{"formula": "Pb2ZnSnTe4 (lead zinc tin telluride)", "sg": "#166", "xc": "LDA", "K_0 [GPa]": 52}
{"formula": "TaWV2C4 (tantalum tungsten vanadium carbide)", "sg": "#10", "xc": "GGA-PBEsol", "K_0 [GPa]": 340}
{"formula": "La2IrCuC (lanthanum iridium copper carbide)", "sg": "#123", "xc": "SevenNet-0 (machine-learned potential)", "K_0 [GPa]": 87}
{"formula": "VZn3", "sg": "Pm-3m", "xc": "GGA-PBEsol", "K_0 [GPa]": 135}
{"formula": "LuNi4Sn", "sg": "Cmmm", "xc": "PET-OMat-S (machine-learned potential)", "K_0 [GPa]": 138}
{"formula": "intermetallic Au2InSn", "sg": "#160", "xc": "PET-OMAD-S (machine-learned potential)", "K_0 [GPa]": 78}
{"formula": "HfNb2N (hafnium niobium nitride)", "sg": "#129", "xc": "GGA-PBEsol", "K_0 [GPa]": 210}
{"formula": "TaNi2", "sg": "P6/mmm", "xc": "GGA-PBEsol", "K_0 [GPa]": 231}
{"formula": "ordered Cs0.8K0.2H", "sg": "#166", "xc": "GGA-PBEsol", "K_0 [GPa]": 11}
{"formula": "WRuSi2", "sg": "P-6m2", "xc": "GGA-PBEsol", "K_0 [GPa]": 226}
{"formula": "HfTaB4", "sg": "P6/mmm", "xc": "GGA-PBEsol", "K_0 [GPa]": 292}
{"formula": "TiWS2Se2", "sg": "Cm", "xc": "GFN1-xTB (tight binding)", "remark": "doubtful: it relaxed to a cell whose proportions differ from the given one's by over 8%", "K_0 [GPa]": 49}
{"formula": "Al1 Ge1 Sb1 Se1", "sg": "#156", "xc": "LDA", "K_0 [GPa]": 30}
{"formula": "TiTa3Zr2N6 (titanium tantalum zirconium nitride)", "sg": "#155", "xc": "PET-OMat-S (machine-learned potential)", "K_0 [GPa]": 290}
{"formula": "rock salt HfN", "xc": "r²SCAN", "K_0 [GPa]": 292, "experiment": "bulk modulus = 260 GPa"}
{"formula": "Ba2PtSe (barium platinum selenide)", "sg": "#166", "xc": "PET-OMat-S+D3(BJ) (machine-learned potential)", "K_0 [GPa]": 40}